Calculated properties

## Y3Au3Sb4 [I-43d], (310) surface
r²SCAN results
remark: may be polar
surface energy: 0.94 J/m²

## beta-TaON [P21/c]
HSE results
computed least direct gap: 3.32 eV
experiment: smallest direct gap 2.67 eV (powder, optical)

## wurtzite CdSe [P63mc, No. 186]
r2SCAN+rVV10 results
density: 5.59 g/cm³
energy above competing phases: -379 meV/atom
cohesive energy: 2.73 eV/atom
experiment: density 5.74 g/cm³ (300 K), cohesive energy 484 kJ/mol (heats of formation)

## BaMg3Zn2 [P6/mmm]
r²SCAN results
phonon-limited resistivity at 300 K along the best direction: 25.44 μΩ cm

## (001) B-phase VO2 surface
r²SCAN results
work function: 5.08 eV
experiment: VO2 (P21/c): work function 4.81 eV

## (133) Ir1 Nb5 surface [Cmmm, No. 65]
r²SCAN results
work function: 3.84 eV

## Cu1 Si1 Y1 [P63/mmc, No. 194]
r²SCAN results
density: 5.37 g/cm³
energy above competing phases: -66 meV/atom
cohesive energy: 4.96 eV/atom
states at Fermi level: 0.41 per eV per atom

## Ag2 Cd1 S3 Se1 Si1 [Pmn21, No. 31]
r2SCAN+rVV10 results
volume: 22.7 Å³ per atom

## In1 Li1 Mo2 O8 [C2/c, No. 15]
DD-r2SCANH with spin-orbit coupling results
excess of the least direct gap over the band gap by DD-r2SCANH: 0.00 eV

## Al1 Cl4 Ga1 [P21/c, No. 14]
G0W0 with spin-orbit coupling results
computed band gap: 7.40 eV

## (110) Bi3 Nb1 O9 Ti1 surface [P21, No. 4]
r2SCAN+rVV10 results
surface energy: 1.09 J/m²

## Mn1 O6 Ti2 [C2/m, No. 12]
r2SCAN+U results
free path beyond which half of the heat is carried at 300 K by the Boltzmann equation in r2SCAN+U: 28.5 nm
share of the heat-carrying phonons' scattering that is by four-phonon collisions at 300 K by the Boltzmann equation in r2SCAN+U: 4.4 %

## MgCd4O5 [I-4], (210) surface
r2SCAN+rVV10 results
ionization energy: 5.90 eV

## Ga2 Mo1 O6 [P42/mnm, No. 136]
r²SCAN results
bulk modulus: 220 GPa

## sodalite-type Mg4P6N12S
HSE06 with spin-orbit coupling results
density-of-states mass of the n side's electrons: 0.52 mₑ
computed excess of its least direct gap over that gap: 0.09 eV

## Hf1 O1 Zr1 [Pmn21, No. 31]
r²SCAN results
volume: 15.6 Å³ per atom

## (201) Nb1 Sn1 surface [P213, No. 198]
r²SCAN results
surface energy: 1.39 J/m²

## Na1 Nb1 Rb2 S4 [Fddd, No. 70]
r2SCAN+rVV10 results
magnetic moment: 0.00 μB per atom

## C3 Nb2 Ti2 [C2/m, No. 12]
r²SCAN results
redness a* less yellowness b*: -0.6

## Cu6Zn3As4S12 [P1]
r2SCAN+rVV10 with independent particles and HSE06's gap, at long wavelengths results
long-wave birefringence by independent particles: 0.042
long-wave refractive index by independent particles: 2.94

## Ru1 Tc1 [P-6m2, No. 187]
r²SCAN results
volume: 13.8 Å³ per atom

## (120) Ca5 In2 Sb6 surface [Pbam, No. 55]
r2SCAN+rVV10 results
surface energy: 0.80 J/m²

## Cr1 O6 Rb1 U1 [P21/c, No. 14]
r2SCAN+U with the gap of HSE06, with independent particles results
film's extinction coefficient k at 248 nm: 0.65
film's refractive index n at 248 nm: 2.33

## Co3 Ni1 O6 [P2/m, No. 10]
r²SCAN results
magnetic moment: 0.10 μB per atom